Calculated properties

According to MACE-MPA-0 (machine-learned potential), Sc3As2S (P-3m1) has a VRH shear modulus G of 60.22 GPa, an isotropic Young's modulus in the Voigt–Reuss–Hill (VRH) scheme of 145.8 GPa, a c11 of 159.4 GPa, a c12 of 42.31 GPa, a c13 of 52.49 GPa and a c33 of 143.4 GPa.
At the r2SCAN level, CaZnMo2O8 (I-4) (remark: doubtful) shows a hole effective mass mh* harmonically averaged over directions of 2.052 mₑ.
According to MACE-MPA-0 (machine-learned potential), BaCdS2O8 (R-3) has a VRH shear modulus G of 22.72 GPa, an isotropic Young's modulus in the Voigt–Reuss–Hill (VRH) scheme of 58.28 GPa, a c11 of 85.74 GPa, a c12 of 33.12 GPa, a c13 of 33.94 GPa and a c33 of 47.24 GPa.
According to HSE06, CaMg2Pd2 (I4/mmm) has a calculated band gap Eg of 0.00 eV.
In the lab, Ga (Cmcm) shows a volume of 18.68 Å³/atom (257 K, diffraction). According to rev-vdW-DF2, Ga (Cmcm) has an atomic volume of 19.4 Å^3/atom.
At the PBEsol level, ReFe2In (Fm-3m) shows a ρ of 12.78 g/cm³, a mean NN distance of 2.592 angstrom, an a of 5.987 angstrom and a mean Re-site bond distance (CN = 8) of 2.592 angstrom.
According to optB88-vdW, Zr6Al2GaC3 (C2/m) ((001) plane strained biaxially by -1%) has a density of electronic states g(E) within roughly 0.4 eV on either side of the Fermi level of 0.420 states/eV per atom.
According to SevenNet-0 (machine-learned potential), Ca3AsF3 (P2_1/m) has a frequency of the lowest Γ-point optical mode (negative values denote imaginary frequencies) of -65.85 cm⁻¹.
According to HSE06, SrIrAl4Si2 (P4/mmm) has a calculated band gap Eg of 0.00 eV.
At the r²SCAN+SOC level, ordered CuGaS0.5Te1.5 (C2) shows an atomic volume of 24.9 Å^3/atom.
At the MACE-MPA-0 (machine-learned potential) level, Na2ScSbSe4 (P2/m) shows a formation energy from the elements of -1.12 eV per atom.
At the PBEsol+U level, BeZn3Te4 (Pm) shows a calculated minimum direct band gap of 1.704 eV.
According to PBEsol, ordered TaGe0.5Si1.5 (C2) has an atomic volume of 14.7 Å^3/atom.
According to SevenNet-0 (machine-learned potential), L12 TiNi3 (Pm-3m) (remark: without LO-TO splitting) has a highest optical phonon frequency at Γ of 254 cm⁻¹.
At the rVV10 level, AsSeI (P2_1/m) shows a VRH shear modulus G of 8.54 GPa, an isotropic Young's modulus in the Voigt–Reuss–Hill (VRH) scheme of 22.69 GPa and a Voigt-Reuss-Hill Poisson ratio ν_VRH of 0.329.
According to PBEsol, SrZnSi (I4_1md) has a basal-plane ρλ of 18.93 10⁻¹⁶ Ω m², a Voigt-Reuss-Hill Poisson ratio ν_VRH of 0.235, a polycrystalline P-wave velocity of 4.892 km/s, a transverse wave speed cT in a polycrystalline solid of 2.878 km/s and a Debye temperature from elastic constants of 334.7 K.
In the lab, unstrained AuIn2 (Fm-3m) shows a volume of 22.91 Å³/atom (diffraction). At the MACE-MPA-0 (machine-learned potential) level, blue gold (AuIn2) ((110) plane strained biaxially by +0.5%) shows an atomic volume of 25.1 Å^3/atom.
According to r2SCAN, TiGe (Pnma) (remark: without LO-TO splitting) has a highest optical phonon frequency at Γ of 303 cm⁻¹.
At the PBEsol+DMFT level, Co4Al3Si (P4/mmm) shows a largest paramagnetic-state d-shell local moment at long times of 0.250 μB, a maximum equal-time d-shell moment of 1.325 μB and a quasiparticle mass enhancement factor m*/mb of 1.507.
At the HSE12 level, Ti2Zr2N (P4/mmm) shows an atomic volume of 16.2 Å^3/atom.
At the WC level, ScMo5 (C2/m) (-1.5% biaxial strain in the (001) plane) shows a density of electronic states g(E) within roughly 0.2 eV on either side of the Fermi level of 0.698 states/eV per atom, a strain-induced change in total energy of 9.761 meV/atom and an average in-plane stress (tensile positive) of -6.496 GPa.
According to PET-OMat-S (machine-learned potential), Hf2TaMo3 (P4mm) (remark: without LO-TO splitting) has a highest optical phonon frequency at Γ of 253 cm⁻¹.
At the PBEsol level, TaRu2Ge (Fm-3m) shows an atomic volume of 14.5 Å^3/atom.
According to LDA, HgMg5S3Se3 (P3m1) has an atomic volume of 24.0 Å^3/atom.
According to r2SCAN, BaFeTeO6 (P312) (remark: without LO-TO splitting) has a highest optical phonon frequency at Γ of 691 cm⁻¹.
According to WC, ordered LiCd0.5Zn0.5Sb (R3m) has a calculated minimum direct band gap of 0.255 eV.
At the OFR2 level, ZrVGe (P4/nmm) shows a density of electronic states g(E) within roughly 0.2 eV on either side of the Fermi level of 0.451 states/eV per atom.
Experimentally, SnTiO3 (R-3) has a highest zone-centre phonon of 706 cm⁻¹ (powder, 300 K, Raman). According to r²SCAN+rVV10, SnTiO3 (P2_1/m) (remark: without LO-TO splitting) has a highest optical phonon frequency at Γ of 793 cm⁻¹.
At the r2SCAN level, PbGeTe4 (I422) (+1% biaxial strain in the (001) plane) shows a density of electronic states g(E) within roughly 0.2 eV on either side of the Fermi level of 0.114 states/eV per atom, a strain-induced change in total energy of 1.685 meV/atom and an average in-plane stress (tensile positive) of 0.874 GPa.
At the rVV10 level, In2Ga2Se3Te (Cm) (+2% biaxial strain in the (100) plane, other dimensions held) shows a strain-induced change in total energy of 6.196 meV/atom and an average in-plane stress (tensile positive) of 1.604 GPa.
At the PET-OMAD-S (machine-learned potential) level, MgTiN2 (R-3m) ((0001) plane strained biaxially by +2%) shows a strain-induced change in total energy of 12.21 meV/atom and an average in-plane stress (tensile positive) of 9.781 GPa.
According to PBEsol+D3(BJ), AgSnSb (F-43m) has a c11 of 107.7 GPa, a c12 of 61.04 GPa and a c44 of -1.36 GPa.